Computed values

Compound; Symmetry; System; experimental value; Theory; Atomic volume [Å³/atom]
EuGa3Al; #107; +2.4% [001] uniaxial strain; -; DFT (PBE); 21
Ge3C; #156; -; -; PET-OMAD-S (machine-learned potential); 17
Hf3Ti2NbN6; Amm2; -; -; PET-MAD-S 1.6 (machine-learned potential); 11
Pt2Mo-type VNi2; #71; -; volume = 11.57 Å³/atom (diffraction); DFT (PBEsol); 11
Mo2CoS4; C2/m; -; volume = 15.82 Å³/atom (diffraction); GFN1-xTB (tight binding); 16
InGaO3; #161; -; InGaO3 (P63/mmc): volume = 11.42 Å³/atom (diffraction); DFT (PBE); 12
rutile GeO2; P42/mnm; -; volume = 9.22 Å³/atom (diffraction); MACE-MPA-0+D3(BJ) (machine-learned potential); 10
AuTlSe2; I-4m2; +0.5% biaxial strain in the (001) plane; -; r2SCAN meta-GGA; 26